## pyrochlore Lu2V2O7 (Fd-3m, No. 227), under 6 GPa pressure
revTPSS results
magnetization M: 0.18 Bohr magnetons per atom
observed: Lu2V2O7 (Fd-3m): net moment 0.176 μB/atom (at 5 K, by magnetisation measurements, on a polycrystal)

## Ni2As2O7 (C2/m, No. 12), under 15 GPa pressure
PBEsol+SOC results
magnetization M: 0.36 Bohr magnetons per atom